Calculated properties

When recoil-free γ-ray resonance absorption by gold-197 in AuMg3Ba4 in P4/mmm, No. 123 is calculated with r²SCAN, the quadrupole splitting (QS) at the Au site is -0.78 mm/s, the electric field gradient Vzz at Au is -7.32 ×10²¹ V/m² and the EFG asymmetry parameter η at the Au site is 0.00. When the 193Ir Mössbauer spectrum of Ag3IrBr8 in R-3m is calculated with r²SCAN+rVV10, the quadrupole splitting (QS) at the Ir site is 0.33 mm/s, the electric field gradient Vzz at Ir is 2.14 ×10²¹ V/m² and the EFG asymmetry parameter η at the Ir site is 0.00. When a vanadium vacancy (Vac_V) in VBa2N3 in Cmce, No. 64 (under the most favorable growth conditions for the defect) is calculated with r²SCAN with HSE06 band edges (remark: further charges may be stable), the defect formation energy ΔHD,q (q = -1, EF = EV) is 4.86 eV. When Mn2CoAl3 in P4/mmm is calculated with r²SCAN + SOC, the orbital moment of Mn for c-axis magnetisation is 0.018 Bohr magnetons, the orbital moment of Co for c-axis magnetisation is 0.010 Bohr magnetons, the Mn orbital magnetic moment (spin quantization axis along a) is 0.012 Bohr magnetons and the Co orbital magnetic moment (spin quantization axis along a) is 0.016 Bohr magnetons. When Cu2SiS3 in Imm2, No. 44 is calculated with GW (G0W0@r²SCAN), the computed energy band gap is 1.27 eV. As measured, Cu2SiS3 (Cc) has a band gap of 2.56 eV (powder). We ran r²SCAN on AuIr2Ca8 in Cm, No. 8 and found that its electric field gradient Vzz at Ir is -10.5 ×10²¹ V/m², its EFG asymmetry parameter η at the Ir site is 0.12, its absolute value of the nuclear quadrupole coupling constant of iridium is 207 MHz, its highest Ir NQR frequency is 104 MHz, its electric field gradient Vzz at Au is 10.4 ×10²¹ V/m² and its EFG asymmetry parameter η at the Au site is 0.98. When AcIrH4 in C2/c is calculated with r²SCAN shifted to the HSE06 gap + SOC, the direct-transition absorption coefficient α(589 nm) is 3.3 per μm. When YbRuIrSi2 in I-4m2 is calculated with r²SCAN, the absolute value of the nuclear quadrupole coupling constant of iridium is 280 MHz and the highest Ir NQR frequency is 140 MHz. We ran HSE06 with a spin-orbit shift on 1L-SnSb2Te4/1L-Bi2Se3 (remark: unreliable, as it has next to no gap) and found that its computed energy gap of Bi2Se3 is 0.792 eV and its computed energy gap of SnSb2Te4 is 0.585 eV. We ran r²SCAN on AuPt6V in P4/mmm, No. 123 and found that its electric field gradient Vzz at Au is 5.90 ×10²¹ V/m² and its EFG asymmetry parameter η at the Au site is 0.00. When μ-Ni6Nb7 is calculated with r²SCAN + SOC, the magnetocrystalline anisotropy constant is -0.012 MJ/m³, the magnetic anisotropy energy (MAE) is -0.0023 meV per magnetic atom and the spin magnetization is 0.10 T. We ran r²SCAN with HSE06 band edges on a native Sc interstitial (Sc_i) in InScO3 in R-3, No. 148 (remark: further charges may be stable) and found that its (+1/+2) defect level above the top of the valence band is 3.99 eV and its (+1/+2) defect level below the bottom of the conduction band is 0.89 eV. When AuPdCs2Br6 in I4/mmm, No. 139 is calculated with r²SCAN+rVV10, the absolute value of the nuclear quadrupole coupling constant of gold is 44.3 MHz and the highest Au NQR frequency is 22.2 MHz. We ran r²SCAN on RhPd3Pt4 in I4/mmm and found that its electric field gradient Vzz at Pt is -0.64 ×10²¹ V/m² and its EFG asymmetry parameter η at the Pt site is 0.75. We ran r²SCAN on Dy2O3 in Ia-3 (at 300 K) and found that its 3rd-order/2nd-order force ratio in percent for thermal displacements with classical statistics is 14, its Γ_4ph as a percentage of Γ_total for heat-carrying phonons is 2 and its tunnelling contribution as a percentage of thermal conductivity is 6. We ran r²SCAN+rVV10 on HgTlCsTe2 in P2/c, No. 13 and found that its electric field gradient Vzz at Hg is -57.5 ×10²¹ V/m², its EFG asymmetry parameter η at the Hg site is 0.06, its absolute value of the nuclear quadrupole coupling constant of mercury is 538 MHz and its highest Hg NQR frequency is 269 MHz. When La2AuP2O in C2/m is calculated with HSE06 + SOC, the undoped Seebeck coefficient at 600 K in the density-of-states scattering model is 57 μV/K. When p-type carriers in BiLaO4 in C2/c, No. 15 is calculated with HSE06 + SOC, the maximum PF/τ at 300 K is 16 ×10¹⁰ W/(m K² s), the maximum PF/τ at 600 K is 24 ×10¹⁰ W/(m K² s) and the maximum PF/τ at 900 K is 27 ×10¹⁰ W/(m K² s). We ran HSE06 + SOC on conduction-band electrons in BiSrLi in Pnma, No. 62 and found that its thermopower S with 1e+18 carriers/cm³ at 300 K is -465 μV/K, its thermopower S with 1e+19 carriers/cm³ at 300 K is -273 μV/K, its thermopower S with 1e+20 carriers/cm³ at 300 K is -125 μV/K and its thermopower S with 1e+21 carriers/cm³ at 300 K is -40 μV/K. We ran r²SCAN + SOC on Pd6Ni2V in C2/m, No. 12 and found that its μ_orb of V (spins ∥ b) is 0.015 Bohr magnetons, its orbital moment per V atom for M ∥ [0.09 0 1] is -0.009 Bohr magnetons and its orbital moment per Ni atom for M ∥ [0.09 0 1] is 0.074 Bohr magnetons. We ran r²SCAN+rVV10 on HgCsTe in Immm, No. 71 and found that its absolute value of the nuclear quadrupole coupling constant of mercury is 541 MHz and its highest Hg NQR frequency is 273 MHz. We ran r²SCAN on recoil-free γ-ray resonance absorption by iridium-193 in Zn9Ir2Y3 in Immm, No. 71 and found that its quadrupole splitting (QS) at the Ir site is -2.13 mm/s, its electric field gradient Vzz at Ir is -13.3 ×10²¹ V/m² and its EFG asymmetry parameter η at the Ir site is 0.48. When Pt3Co in P4/mmm, No. 123 is calculated with r²SCAN + SOC, the magnetocrystalline anisotropy constant is 4.34 MJ/m³, the magnetic anisotropy energy (MAE) is 1.6 meV per magnetic atom, the anisotropy field is 18 T, the dimensionless magnetic hardness (κ) is 3.78 and the theoretical limit of the magnetic energy product (BH)_max is 76 kJ/m³. In the lab, Pt3Co (phase not stated) shows a magnetic anisotropy constant of 0.38 MJ/m³ (uniaxial perpendicular Ku, polycrystalline MBE film grown on silica at 300 C). We ran r²SCAN + SOC on antiperovskite Mn3SnN in Pm-3m and found that its Mn orbital magnetic moment (spin quantization axis along [111]) is 0.019 Bohr magnetons and its Mn orbital magnetic moment (spin quantization axis along [1 −1 0]) is 0.013 Bohr magnetons. We ran GW (G0W0@r²SCAN) on RhSbS in P213 and found that its computed energy band gap is 1.35 eV. When NiCaN in P42/mmc, No. 131 is calculated with r²SCAN, the compression modulus is 114 GPa. We ran r²SCAN with HSE06 band edges on Al on Ge's site in CdPtGeO5 in C2/c and found that its (-1/0) defect level above the top of the valence band is 0.16 eV and its (-1/0) defect level below the bottom of the conduction band is 2.20 eV. We ran r²SCAN on ZnAu2Pt in P4mm, No. 99 and found that its electric field gradient Vzz at Pt is 10.9 ×10²¹ V/m² and its EFG asymmetry parameter η at the Pt site is 0.00. When HfInS2 in R-3m, No. 166 is calculated with r²SCAN, the daylight transmission at 10 nm thickness is 65 %. We ran r²SCAN on the 193Ir Mössbauer spectrum of Ti2Ta8Ir in C2/m and found that its quadrupole splitting (QS) at the Ir site is 0.57 mm/s, its electric field gradient Vzz at Ir is 3.67 ×10²¹ V/m² and its EFG asymmetry parameter η at the Ir site is 0.25. We ran r²SCAN+rVV10 on ordered Rb0.5Na0.5HgBr3 in R-3, No. 148 and found that its electric field gradient Vzz at Hg is 0.75 ×10²¹ V/m², its EFG asymmetry parameter η at the Hg site is 0.00, its absolute value of the nuclear quadrupole coupling constant of mercury is 7.02 MHz and its highest Hg NQR frequency is 3.51 MHz. We ran HSE on Pa4MgO10 in I4/m, No. 87 and found that its magnitude of the largest Pa magnetic moment within atomic spheres is 0.62 Bohr magnetons.